First-principles data

## gurimite (barium orthovanadate)
r2SCAN+D3(BJ)-ATM+SOC results
volume: 15.7 Å3/atom
experimental value: volume 15.79 Å³/atom (diffraction)

## tetragonal NbAuAl2 [P4/mmm, #123]
r2SCAN results
density of states within about 0.2 eV of the Fermi energy: 0.339 states/eV per atom
Fermi velocity averaged over the Fermi surface: 5.004 10⁵ m/s
directionally averaged bare plasma frequency: 4.747 eV
ab-plane unscreened plasma frequency: 4.388 eV
ħω_p,c: 5.393 eV
ρ0λ averaged over transport directions: 15.41 10⁻¹⁶ Ω m²

## tetragonal CaMgAsH [P4/nmm, #129]
TPSSh results
volume: 18.4 Å3/atom

## trigonal Ti2SSeTe2 [P3m1, #156], -3.6% (0001) biaxial strain
vdW-DF-C09 results
lowest zone-center optical phonon frequency (negative if imaginary): 25.18 cm-1

## rhombohedral InAl4NAs4 [R3m, #160]
PBEsol results
volume: 21.1 Å3/atom

## tetragonal MgWRh2 [P4/mmm, #123], +4.5% (100) biaxial strain
r2SCAN+SOC results
density of states within about 0.2 eV of the Fermi energy: 0.659 states/eV per atom
average of the two in-plane principal stresses (tension taken as positive): 12.24 GPa

## trigonal RbLaPbF6 [P3, #143]
r2SCAN results
remark: without LO-TO splitting
highest-frequency Γ mode without LO–TO splitting: 395 cm-1

## wurtzite BAs [P63mc], +1% biaxial strain in the (10-10) plane, other dimensions held
r2SCAN results
E_strain: 3.164 meV atom⁻¹
average of the two in-plane principal stresses (tension taken as positive): 3.714 GPa

## Sn4SSe2Te [Pmm2]
rev-vdW-DF2 results
highest Γ-point phonon frequency of the simulation cell: 184.1 cm-1

## NbVO5 [Ama2], +3.6% biaxial strain in the (001) plane
r2SCAN results
E_strain: 8.963 meV atom⁻¹
average of the two in-plane principal stresses (tension taken as positive): 2.057 GPa

## IrPtNiAl3 [P4mm]
vdW-DF3-opt2 results
density of states within about 0.2 eV of the Fermi energy: 0.310 states/eV per atom

## trigonal RaAs2O6 [P-31m, #162]
TASK results
directionally averaged hole effective mass (harmonic mean): 2.177 m_0

## Ti4In3 [P6/mmm]
HSE06 results
density of states within about 0.2 eV of the Fermi energy: 0.392 states/eV per atom

## CdSn3Se4 [P4/mmm], +4.5% shear strain between [100] and [001]
r2SCAN results
remark: without LO-TO splitting
highest-frequency Γ mode without LO–TO splitting: 148 cm-1

## rhombohedral Ba2SrCa3As6 [R32, #155]
optB88-vdW results
Voigt–Reuss–Hill shear modulus: 24.59 GPa
VRH Young's modulus: 61.69 GPa
highest Γ-point phonon frequency of the simulation cell: 216.0 cm-1
alloy formation enthalpy from the P-6m2 parent compounds BaCaAs2 and SrCaAs2: 7.237 meV atom⁻¹
VRH Poisson's ratio: 0.254
aggregate compressional wave velocity VP: 4.242 km s⁻¹

## orthorhombic InGaB2N4 [Amm2, #38], uniaxial strain ∥ [010]: +3.6%
PBEsol results
E_strain: 10.81 meV atom⁻¹
uniaxial tensile stress (negative in compression): 9.877 GPa

## orthorhombic CaLaSi2 [Amm2, #38]
BLYP results
density of states within about 0.2 eV of the Fermi energy: 0.722 states/eV per atom
Fermi velocity averaged over the Fermi surface: 2.747 10⁵ m/s

## orthorhombic titanium orthosilicate [Cmmm, #65], at 20 GPa
r2SCAN results
remark: doubtful
Tr(κL)/3 at 300 K: 45.48 W/(m K)
mean phonon thermal conductivity κph at 300 K, excluding phonon-isotope scattering: 46.12 W/(m K)

## monoclinic BiSbAlS4Br [Cm, #8], -0.8% (001) biaxial strain
r2SCAN+D3(BJ)-ATM results
volume: 23.5 Å3/atom

## rhombohedral Mg2Pb3S3Se2 [R-3m, #166], (10-10) biaxial strain, ε∥ = +2%, ε⊥ = 0
HSE06 results
calculated lowest direct bandgap: 1.478 eV
E_strain: 8.097 meV atom⁻¹
average of the two in-plane principal stresses (tension taken as positive): 2.581 GPa

## Li2PbGeCl6 [R3]
PBEsol results
ΔHf: -1.35 eV/atom

## cubic Ca2SiGeO6 [Fm-3m, #225]
MACE-MPA-0 (machine-learned potential) results
volume: 10.0 Å3/atom

## In4AlPAs4 [Imm2]
CHGNet 0.3.0 (machine-learned potential) results
remark: without LO-TO splitting
highest-frequency Γ mode without LO–TO splitting: 266 cm-1

## rhombohedral zinc silicon diarsenide [R3m, #160], at 1.5 GPa
r2SCAN results
unit-cell parameter a: 3.930 angstrom
cell parameter along the c axis: 19.14 angstrom
mass per unit volume: 4.733 g/cm^3
⟨dNN⟩: 2.342 angstrom
distance from zinc to the closest atom in its first coordination shell: 2.355 angstrom
distance from zinc to the furthest atom in its first coordination sphere: 2.505 angstrom
experimental value: ZnSiAs2 (chalcopyrite, I-42d) at ambient pressure: density 4.7 g/cm³

## 2H-TaS2 [P63/mmc], -1.5% uniaxial strain along [1-100]
r2SCAN+D3(BJ) results
volume: 19.1 Å3/atom
experimental value: unstrained TaS2 (P63/mmc): volume 19.18 Å³/atom (diffraction)

## Cd3Sn [P4/mmm], on the lattice of In3Sn
HISS results
calculated E_gap: 0.00 eV

## tetragonal LaIn2O4I [P4/mmm, #123]
LDA results
volume: 17.5 Å3/atom

## tetragonal HfPd6Zn [P4/mmm, #123]
r2SCAN results
remark: without LO-TO splitting
highest-frequency Γ mode without LO–TO splitting: 208 cm-1

## Ba5P4 [Cmce], -1.5% biaxial strain in the (001) plane
DD-r2SCANH results
calculated lowest direct bandgap: 1.954 eV

## orthorhombic MgMn2Hg2Te5 [Imm2, #44], with the lattice vectors of MgCd2Hg2Te5
PBEsol+DMFT results
calculated E_gap: 0.87 eV

## orthorhombic Mo2RhAl [Pmmm, #47]
PET-OMAD-S (machine-learned potential) results
remark: without LO-TO splitting
highest-frequency Γ mode without LO–TO splitting: 345 cm-1

## monoclinic diniobium pentoxide [C2/m, #12], uniaxial strain ∥ [001]: +3%
MS-B86bl results
remark: doubtful: it relaxed to a cell whose proportions differ from the given one's by over 8%
volume: 18.6 Å3/atom
experimental value: unstrained Nb2O5 (C2/m): volume 14.64 Å³/atom (diffraction)